| compound | space group | case | lab value | functional | remark | V/N [Å³/atom] |
|---|---|---|---|---|---|---|
| Sr2CaMgCu4Sb4 | No. 12 | (001) biaxial strain, ε = -0.5% | - | PET-OMAD-S (machine-learned potential) | - | 22.6 |
| Sr3GeO | Pnma | -1.2% uniaxial strain along [010] | unstrained Sr3GeO (Pnma): volume 25.73 Å³/atom (diffraction) | r²SCAN | - | 25.7 |
| ZrTe (zirconium monotelluride) | No. 109 | - | ZrTe (P-6m2): volume 23.63 Å³/atom (diffraction) | r²SCAN | - | 24.3 |
| MgAl2Se4 | No. 121 | - | - | HSE06 | - | 25.3 |
| Fe2CoPd | No. 65 | (001) biaxial strain, ε = +1.5% | - | PET-OMat-S (machine-learned potential) | - | 12.9 |
| Ti2Fe2Ir2SnAl | No. 115 | -2% strain applied along the [110] axis | - | MACE-MPA-0 (machine-learned potential) | - | 14.3 |
| Cs2NaNF6 | No. 225 | P = 9 GPa | - | PBEsol | - | 13.4 |
| C14H24Ge2 | No. 12 | - | - | HSE06+D3 | - | 10.0 |
| B8P6SbAs | Amm2 | -1.2% uniaxial strain along [001] | - | HSE06 | - | 12.4 |
| BaSrSnO4 | No. 63 | - | - | PBEsol | - | 15.5 |
| GaInB6N8 | No. 25 | P = 1 GPa | - | GFN1-xTB (tight binding) | doubtful: it relaxed to a cell whose proportions differ from the given one's by over 8% | 11.7 |
| Ru (ruthenium) | No. 166 | - | Ru (P63/mmc): volume 13.57 Å³/atom (diffraction) | PBEsol | - | 13.4 |
| C5H5ClIAs | No. 11 | P = 1 GPa | - | HSE06+D3(BJ) | - | 14.7 |
| La2CuO4 | Cmce | - | volume 13.58 Å³/atom (diffraction) | PET-MAD-S 1.6 (machine-learned potential) | - | 13.5 |
| Nb8V | No. 139 | - | - | r²SCAN | - | 17.5 |
| RhSBr | No. 156 | - | - | BEEF-vdW | - | 22.7 |
| tetragonal perovskite potassium niobate | - | - | volume 12.98 Å³/atom (diffraction) | r²SCAN | - | 13.0 |
| Sr2HFBr2 | No. 115 | - | - | r²SCANh | - | 21.8 |
| monoclinic yttria | No. 12 | P = 20 GPa | Y2O3 (Ia-3) at ambient pressure: volume 14.90 Å³/atom (295 K, diffraction) | PBEsol | - | 12.0 |
| YCu | Cmcm | - | - | BEEF-vdW | - | 22.0 |
| MgLaCo2Sb2 | No. 164 | - | - | r²SCAN | - | 19.9 |
| Zn2SnGeN4 | No. 31 | (010) biaxial strain, ε = +0.75% | - | PET-MAD-S 1.6 (machine-learned potential) | - | 12.5 |
| BaPbNCl | Pmm2 | at 1.5 GPa | - | MACE-MPA-0 (machine-learned potential) | - | 27.8 |
| Ba2InBiO6 | No. 225 | - | - | r²SCAN | - | 15.2 |